Simulation summary

Compound & Symmetry & System & experimental value & Method & Remark & Volume [Å^3/atom] \\
\hline
CoGaGe & F$\bar{4}$3m, No. 216 & - & - & DFT-r2SCAN & - & 15 \\
D022 VNi3 & I4/mmm & - & volume = 11.31 Å³/atom (diffraction) & DFT-PBEsol & - & 11 \\
InAl$_3$Se$_4$ & P6$_3$mc, No. 186 & at 1.5 GPa & - & CHGNet 0.3.0+D3(BJ) (machine-learned potential) & - & 23 \\
Ca$_3$Zn$_5$S$_5$Se$_3$ & P3m1, No. 156 & - & - & DFT-PBEsol & - & 24 \\
Sr$_2$FeAuP$_2$ & P$\bar{6}$m2, No. 187 & - & - & DFT-r2SCAN & not the ground state; doubtful & 23 \\
Cd$_2$Si$_2$PAs$_3$ & C2, No. 5 & - & - & DFT-PBEsol & - & 23 \\
RbKAuAs & P2$_1$/m, No. 11 & (010) in-plane biaxial strain of -0.75% & - & MACE-MPA-0 (machine-learned potential) & - & 32 \\
Zn$_2$Zr$_3$O$_8$ & C2/m, No. 12 & - & - & PBE0 & - & 13 \\
GaNbO$_4$ & C2/m, No. 12 & - & GaNbO4 (C2): volume = 12.59 Å³/atom (diffraction) & PET-MAD-S 1.6 (machine-learned potential) & - & 12 \\
TiNb$_2$ & I4/mmm, No. 139 & - & - & DFT-HSE06 & - & 18 \\
BaAg$_2$SnS$_4$ & I222, No. 23 & -3.6% strain applied along the [010] axis & unstrained BaAg2SnS4 (I222): volume = 24.78 Å³/atom (diffraction) & DFT-PBEsol & - & 24 \\
Mg$_2$SbN & R$\bar{3}$m, No. 166 & - & - & SCAN+rVV10 & - & 16 \\
MgGeAs$_2$ & I$\bar{4}$2d, No. 122 & - & - & DFT-HSE06 & - & 25 \\
YAuNi & Imma, No. 74 & - & - & DFT-r2SCAN & - & 18 \\
Ti$_6$InPb & Pm$\bar{3}$, No. 200 & - & - & PET-OMAD-S (machine-learned potential) & - & 18 \\
La$_3$CoSn & Pm$\bar{3}$m, No. 221 & (111) in-plane biaxial strain of +0.8% & - & DFT (LDA) & - & 28 \\
Ruddlesden-Popper Ba$_2$SnO$_4$ & I4/mmm, No. 139 & +0.5% strain applied along the [001] axis & unstrained Ba2SnO4 (I4/mmm): volume = 16.17 Å³/atom (diffraction) & DFT-PBEsol & - & 16 \\
Al4NP3 & P-4m2 & - & - & SevenNet-l3i5+D3(BJ) (machine-learned potential) & - & 17 \\
Al$_3$BAs$_4$ & Amm2, No. 38 & - & - & revTPSS & - & 21 \\
RuLaBa$_2$O$_6$ & P$\bar{1}$ & - & volume = 15.59 Å³/atom (diffraction) & r2SCAN+D3(BJ)-ATM & not the ground state & 16 \\
NbWTi2C4 & R3m & - & - & DFT-PBEsol & - & 10 \\
Al$_2$SSe$_2$ & Imm2, No. 44 & - & - & r2SCAN+D3(BJ) & - & 24 \\
LaZnAl & Imm2, No. 44 & (001) in-plane biaxial strain of +1% & - & DFT-r2SCAN & - & 23 \\
Y2AuGe & Amm2 & - & - & PET-OMat-S (machine-learned potential) & - & 24 \\